Simulation summary

CaMg2 (Fd-3m) was studied in r2SCAN, where its mean atomic volume equals 28 Å³/atom. As measured, CaMg2 (P63/mmc) has a volume of 28.62 Å³/atom (diffraction).
Within r²SCAN+rVV10, Ga4SnSb2Te (I-42m, #121) is found to have a mean atomic volume of 29 Å³/atom.
Within r2SCAN, Ca4Ta3NbN8 (P63/mmc, #194) is found to have a mean atomic volume of 12 Å³/atom.
Au3Si2 (R-3c, #167) was studied in r2SCAN, where its mean atomic volume equals 18 Å³/atom.
Within r2SCAN, BeCO3 (beryllium carbonate) (P4122, #91) is found to have a mean atomic volume of 10 Å³/atom.
Within r²SCAN+U, Cr3Rh2O12 (R-3, #148) is found to have a mean atomic volume of 15 Å³/atom.
InGa2P3 (P3m1, #156) was studied in r²SCAN+rVV10, where its mean atomic volume equals 22 Å³/atom.
Within r²SCAN+rVV10, ThPtHg (P-6m2, #187) is found to have a mean atomic volume of 23 Å³/atom.